Calculated properties

Ta2Si2CGe3 (Cmm2) was studied in PET-MAD-S 1.6 (machine-learned potential), where its heat of formation equals 0.3 eV/atom.
Within DFT (PBEsol), La2IrCuSb4 (P-4m2) is found to have a heat of formation of -0.7 eV/atom.
NiPdSi<sub>2</sub> (Pmn2<sub>1</sub>, no. 31) was studied in r2SCAN meta-GGA, where its heat of formation equals -0.4 eV/atom.
ZnCd<sub>2</sub>STe<sub>2</sub> (P3m1, no. 156) was studied in RPBE, where its heat of formation equals -0.4 eV/atom.
Within optB88-vdW, PtSTe (R3m) is found to have a heat of formation of 0.0 eV/atom.
ordered Rb<sub>0.5</sub>K<sub>0.5</sub>CaF<sub>3</sub> (Fm-3m, no. 225) was studied in DFT (PBE), where its heat of formation equals -3.4 eV/atom.
Experiment gives HfTiO4 (orthorhombic alpha-PbO2 type, disordered, Pbcn) a formation enthalpy of -2034 kJ/mol (powder, 298 K, oxide-melt solution calorimetry with tabulated oxide enthalpies). HfTiO4 (P4/mmm) was studied in DFT (PBEsol), where its heat of formation equals -3.2 eV/atom.
Ca3Zn4Sb4 (Immm) was studied in PET-OMAD-S (machine-learned potential), where its heat of formation equals -0.5 eV/atom.
Within MACE-MPA-0 (machine-learned potential), Ca2SbPO6 (Fm-3m) is found to have a heat of formation of -2.1 eV/atom.
Within PET-MAD-S 1.6 (machine-learned potential), ordered InP<sub>0.5</sub>Sb<sub>0.5</sub> (R3m, no. 160) is found to have a heat of formation of -0.2 eV/atom.
Within PBE+U, Gd5Ir2Zn4 (Pbam) is found to have a heat of formation of -0.5 eV/atom.
Within revPBE, Mo<sub>2</sub>Ta<sub>3</sub>Zr<sub>3</sub>Si<sub>4</sub> (Amm2, no. 38) (remark: doubtful: it includes the strain energy of another functional's geometry) is found to have a heat of formation of -0.5 eV/atom.
BiBaSe<sub>2</sub>Br (I4mm, no. 107) was studied in DFT (PBEsol), where its heat of formation equals -1.1 eV/atom.
SbBN<sub>2</sub> (R3m, no. 160) was studied in DFT (PBEsol), where its heat of formation equals 0.2 eV/atom.
ScMg<sub>4</sub>RbAs<sub>4</sub> (P2/m, no. 10) was studied in DFT (PBEsol), where its heat of formation equals -0.7 eV/atom.
SnGe3Se4 (Cm) was studied in BLYP (remark: doubtful: it includes the strain energy of another functional's geometry), where its heat of formation equals -0.2 eV/atom.